vdW-DF3-opt1 run on AsP₃Te₆ in Cm finished: calculated bandgap energy = 0.00 eV
PBEsol run on Ti4Sb4TeSe3 in C2 finished: calculated bandgap energy = 0.00 eV
HSEsol run on TiCoSi₄(112̄0) slab in R3̄m, slab thickness = 7.2 Å finished: calculated bandgap energy = 0.00 eV
HSE06+D3(BJ) run on InGeS3 in C2/m, sheet, 1 layer finished: calculated bandgap energy = 1.74 eV
OFR2 run on TaVMo in Imma finished: calculated bandgap energy = 0.00 eV
HSE06 run on Ru₂CoNiAl₄ in Cmmm finished: calculated bandgap energy = 0.00 eV
LDA run on germanium phosphide (GeP) in P3̄m1, two-dimensional (2D) nanosheet, 1L nanosheet finished: calculated bandgap energy = 1.29 eV; vs expt.: bulk GeP (C2/m): band gap = 0.9 eV
HSE06 run on LaPdAgSn₂(100) slab in P4/nmm, slab thickness = 6.8 Å finished: calculated bandgap energy = 0.00 eV
optB86b-vdW run on FePtPd₆Ni₈ in Cmmm finished: calculated bandgap energy = 0.00 eV
HISS run on lead hafnate (PbHfO₃) in R3̄, (101̄1) surface plane, slab thickness = 13.9 Å finished: calculated bandgap energy = 3.87 eV; vs expt.: bulk PbHfO3 (perovskite, Pbam): band gap = 3.4 eV (optical measurement)
evGW0@r2SCAN run on ordered Sn₀.₂₅Ge₀.₇₅Se₀.₁₂₅S₀.₃₇₅Te₀.₅ in Pm (remark: doubtful: the k-points may have missed a band edge, or a crossing of bands) finished: calculated bandgap energy = 0.28 eV
HSE06 run on GaTaO4 in I41md, (100) surface, 9.8 Å film finished: calculated bandgap energy = 3.45 eV; vs expt.: bulk GaTaO4 (P2/c): band gap = 4.61 eV (powder, diffuse reflectance)
SCAN+rVV10 run on Zr₂NbAu(110) slab in P4/mmm, slab thickness = 9.7 Å finished: calculated bandgap energy = 0.00 eV
HISS run on Sc3Ir2In3 in P-62m finished: calculated bandgap energy = 0.00 eV
HSE06 run on Cr₂Co in I4/mmm finished: calculated bandgap energy = 0.00 eV
HSEsol run on Nb2GaN in P63/mmc finished: calculated bandgap energy = 0.00 eV
HSE06 run on Sr₄Au₂N(100) slab in I4/mmm, slab thickness = 10.1 Å finished: calculated bandgap energy = 0.00 eV
HSE06 run on magnesium tin nitride (MgSnN₂) in Pna2₁, (100) surface plane, slab thickness = 5.9 Å finished: calculated bandgap energy = 1.51 eV; vs expt.: bulk MgSnN2 (alloy, Fm-3m): band gap = 2.3 eV
HSE03 run on ordered Ga₀.₄Al₀.₆N(001) slab in I4/mmm, slab thickness = 10.3 Å finished: calculated bandgap energy = 3.62 eV; vs expt.: Ga0.4Al0.6N (alloy, P63mc): band gap = 5.0 eV (film, 10 K, band-edge photoluminescence peak)
HSE06 run on Hf3Al2 in P42/mnm finished: calculated bandgap energy = 0.00 eV
HSE06 run on Sc4TiN5 in I4/mmm, (110) surface, 8.8 Å film finished: calculated bandgap energy = 0.00 eV
HSE06 run on Sc₂SbTe(112̄0) slab in P6₃/mmc, slab thickness = 8.2 Å finished: calculated bandgap energy = 0.00 eV
HISS run on BaInTaO₅, (110) slab, thickness: approx. 11 Å, indexing: ordered cell, substitution: Ra for outermost Ba finished: calculated bandgap energy = 4.92 eV
PBEsol+DMFT run on vanadium (V) in Pm3̄n, (001) surface plane, slab thickness = 8.9 Å finished: calculated bandgap energy = 0.00 eV; vs expt.: bulk V (Im-3m): band gap = 0 eV (a metal, no gap)